rev-vdW-DF2 gives a neutral missing Se atom (next to 3 Ge and 3 Sn) in ordered Sn0.25Ge0.75Se0.5Te0.5 (space group #160) (32-atom cell, from the pure elements) a formation energy E_f of 2.4 eV.
MACE-MPA-0 (machine-learned potential) predicts that Ni2PdAu (space group Pmm2) has an atomic volume of 14 Å³/atom.
LDA predicts that HfN (space group P63/mmc) (remark: doubtful) has a Fermi velocity averaged over the Fermi surface of 4.974 10⁵ m/s.
PBE predicts that a P atom occupying a C lattice site in Hf2Ti3C2N3 (space group #139) (25% P) has a density of states within about 0.4 eV of the Fermi energy of 0.394 states/eV per atom.
PBEsol predicts that Hf2TaNbTi4O16 (space group Imm2) has an atomic volume of 11 Å³/atom.
PBE predicts that monoclinic NbAlO4 (space group #12) has an atomic volume of 12 Å³/atom.
WC gives an isolated sheet of BN (space group #187) (2 layers) a calculated energy band gap of 4.4 eV. In experiments on BN (P-6m2), the optical gap is 5.83 eV (film, 1 layer, UV-vis absorption).
MACE-MPA-0 (machine-learned potential) gives Cu2NiPt (space group #25) a minimum optical phonon frequency ω_min at the Γ point (imaginary modes negative) of 96.46 cm⁻¹.
SevenNet-l3i5 (machine-learned potential) predicts that Ag8O3F (space group #164) has a single-crystal elastic constant C44 of 32.28 GPa, a maximum phonon frequency at Γ (simulation cell) of 315.1 cm⁻¹, a ΔE_mix vs. P-3m1 Ag2F and P-3m1 Ag2O of -13.60 meV/atom, an isotropic Poisson ratio (VRH) of 0.381, a longitudinal wave speed c_L in a polycrystal of 4.029 km/s and a polycrystalline transverse sound velocity of 1.768 km/s.
MACE-MPA-0 (machine-learned potential) predicts that AlScO3 (space group #148) has an atomic volume of 10 Å³/atom. In the lab, AlScO3 (Pnma) shows a volume of 9.30 Å³/atom (293 K, diffraction).
PBE predicts that NiCoSi2 (space group #4) has a minimum nearest-neighbour distance of 2.320 Å.
PBE predicts that a Cd atom occupying an Ag lattice site in ZnAgMg2 (space group #225) (1 in 8) has a density of states within about 0.4 eV of the Fermi energy of 0.307 states/eV per atom.
r2SCAN predicts that the (100) face of FeB2 (space group #62) (7.2 Å film) has a surface energy per unit area of 2.8 J/m².
LDA predicts that the (100) face of ordered InSe0.5S0.5 (space group #31) (8.1 Å film) has a valence band maximum below the vacuum level of 5.6 eV.
PBE gives the (111) face of fcc Co (16.0 Å film) a workfunction of 5.1 eV. Experiment gives Co (fcc, Fm-3m) a work function of 5 eV.
PBE gives a neutral Te-on-Ti antisite (12-fold site) in Ti5Te4 (space group I4/m) (27-atom cell) an average outward displacement of the defect's nearest neighbors of 0.072 Å and a maximum atomic displacement in the host lattice of 0.501 Å.
r2SCAN gives a neutral Si vacancy (site 4 of 5) in Si5Ge4Sn (space group Imm2) (50-atom cell) an average outward displacement of the defect's nearest neighbors of -0.604 Å and a maximum atomic displacement in the host lattice of 2.427 Å.
PBE predicts that the (11-20) surface of ScAlCTe (space group R3m) (3.8 Å film) (remark: doubtful: it includes the strain energy of another functional's geometry) has a surface energy per unit area of 0.2 J/m².
PBE predicts that a Sb atom occupying a Sn lattice site in cubic SnNb3 (12.5% Sb) (remark: doubtful) has a density of states within about 0.4 eV of the Fermi energy of 1.020 states/eV per atom.
MACE-MPA-0+D3(BJ) (machine-learned potential) predicts that AlScMgO4 (space group #160) has an atomic volume of 11 Å³/atom.
PBE+D3(BJ) predicts that a neutral Hf-on-Pt antisite in PtSnHfSe6 (space group #156) (36-atom cell) has an average outward displacement of the defect's nearest neighbors of 0.150 Å and a maximum atomic displacement in the host lattice of 0.278 Å.
LDA predicts that a (11-20) thin film of ordered Cs0.5Rb0.5I (about 11 Å thick ({110} on the underlying cubic axes), with Tl for the outermost Rb) has an electron affinity of 2.2 eV.
r2SCAN gives Ru4GeP (space group #99) an a-axis lattice constant of 3.788 Å, a lattice parameter c of 5.897 Å, a mass density of 9.968 g/cc, an average nearest-neighbor distance of 2.323 Å and an average distance from P to its 5 nearest neighbors of 2.339 Å.
HSE06 predicts that a Sb atom occupying a Mg lattice site (next to 3 S and 1 Se) in ordered MgS0.5Se0.5 (space group #160) (1 in 14) has a calculated E_gap (HOMO-LUMO) of 1.272 eV, a net spin magnetisation per cell of 1 Bohr magnetons and a maximum spin magnetic moment on a single atom of 0.328 Bohr magnetons.
SevenNet-l3i5 (machine-learned potential) gives BiKO3 (space group #167) an atomic volume of 16 Å³/atom.
PBE gives the (11-20) surface of In2GaAs2Sb (space group P3m1) (8.8 Å film) a surface energy per unit area of 0.3 J/m².
PBEsol predicts that MgSiO3 (space group #12) (remark: without LO-TO splitting) has a maximum zone-center phonon frequency (no LO-TO splitting) of 1026 cm⁻¹. When MgSiO3 (R-3) is measured, the highest zone-centre phonon is 802 cm⁻¹ (powder, 293 K, Raman spectroscopy).
PBEsol predicts that WGeSi (space group I4mm) has a density of states within about 0.2 eV of the Fermi energy of 0.160 states/eV per atom and a Fermi velocity averaged over the Fermi surface of 4.934 10⁵ m/s.
LDA gives the (100) face of FeLiAs (space group #129) (9.3 Å film) (remark: doubtful) a workfunction of 4.4 eV.
vdW-DF-C09 gives ordered W0.5Mo0.5Se0.25Te1.75 (space group #6) a density of states within about 0.4 eV of the Fermi energy of 0.307 states/eV per atom.
rigid-ion Morse (force field) gives ordered Zr0.5Ti0.5GeO4 (space group #71) a ΔE_mix vs. Cmmm TiGeO4 and Cmmm ZrGeO4 of 13.37 meV/atom.
r2SCAN predicts that a S atom occupying a P lattice site in Na3As-type Li3P (1 in 6) (remark: doubtful) has a substitution energy E_sub of -0.4 eV.